* InGaAlSb3 (space group Imm2), +0.5% uniaxial strain along [001]: PBE+D3 average volume per atom 31.8 Å^3/atom
* Na₂MgC₂O₆ (space group R3̄, #148), at 7.5 GPa: DFT (PBE) average volume per atom 9.9 Å^3/atom; vs expt.: Na2MgC2O6 (R-3) at ambient pressure: volume 10.54 Å³/atom (diffraction)
* Al₃AsSb₂ (space group I4̄m2, #119): DFT (PBE) average volume per atom 27.8 Å^3/atom
* MnFeCo6 (space group P4/mmm): PET-OMat-S (machine-learned potential) average volume per atom 11.0 Å^3/atom